{"formula": "MgTiNi4", "sg": "F-43m", "xc": "EAM (force field)", "lowest optical phonon at the zone centre (negative if imaginary) [cm⁻¹]": 103.6}
{"formula": "Ni12Ag3Sn", "sg": "P4/mmm", "xc": "r2SCAN meta-GGA", "remark": "doubtful", "energy of formation [eV/atom]": 0.17}
{"formula": "CoAlGe", "sg": "P4_2/mmc", "xc": "r2SCAN meta-GGA", "volume [Å³/atom]": 14.4}
{"formula": "Al6Te2S", "sg": "C2/m", "case": "on the lattice of Sc6Te2S", "xc": "mBEEF", "calculated band gap [eV]": 0.00}
{"formula": "C4H8I4Sn", "sg": "P-421c", "case": "at 4.5 GPa", "xc": "rVV10", "lowest optical phonon at the zone centre (negative if imaginary) [cm⁻¹]": -32.46}
{"formula": "C3H6N8", "sg": "P-1", "case": "+1% biaxial strain in the (001) plane", "xc": "HSE06+BSE", "binding energy of the lowest direct exciton [eV]": 1.169, "energy of the lowest bright exciton [eV]": 4.171, "refractive index at 589 nm with excitons": 1.911}
{"formula": "B6As5Sb", "sg": "Cm", "case": "+1% biaxial strain in the (001) plane", "xc": "r2SCAN meta-GGA", "volume [Å³/atom]": 14.7}
{"formula": "K2TeO2F4", "sg": "I4/m", "xc": "HSE06 hybrid DFT", "calculated band gap [eV]": 5.46}
{"formula": "Ta", "sg": "Im-3m", "case": "-0.5% biaxial strain in the (111) plane", "experimental value": "unstrained Ta (Im-3m): volume = 18.01 Å³/atom (diffraction)", "xc": "DFT (PBEsol)", "volume [Å³/atom]": 17.6}
{"formula": "TaMoO5", "sg": "Pmma", "xc": "HSE06 hybrid DFT", "density of states within about 0.4 eV of the Fermi level [states/eV per atom]": 0.231}
{"formula": "Ca2LaInS4", "sg": "Cmmm", "xc": "r2SCAN meta-GGA", "volume [Å³/atom]": 26.1}
{"formula": "tetragonal zircon bismuth vanadium tetraoxide", "case": "+2.25% uniaxial strain along [001]", "experimental value": "unstrained BiVO4 (I41/amd): volume = 14.63 Å³/atom (diffraction)", "xc": "r2SCAN meta-GGA", "volume [Å³/atom]": 14.5}
{"formula": "C7H3ClN2O2", "sg": "P-1", "xc": "HSE06+D3(BJ)", "remark": "doubtful", "hole mass (harmonic mean over directions) [m_e]": 3.249}
{"formula": "Sn2SiSSe5", "sg": "P3m1", "xc": "rev-vdW-DF2", "remark": "doubtful: the gap is so narrow that the bands may be inverted", "hole mass (harmonic mean over directions) [m_e]": 0.943}
{"formula": "Sc3TiO", "sg": "Pm-3m", "case": "on the lattice of Sc3SnO", "xc": "HSE06 hybrid DFT", "remark": "doubtful: differences from other cells or methods may come from unequal k-meshes, smearings or other settings", "largest spin moment on one atom [μB]": 1.785}
{"formula": "CdMnS2", "sg": "Cm", "case": "+1% biaxial strain in the (100) plane", "xc": "DFT (PBEsol)", "largest spin moment on one atom [μB]": 4.101, "energy relative to the unstrained cell [meV/atom]": 1.248, "mean in-plane stress, positive in tension [GPa]": 0.950}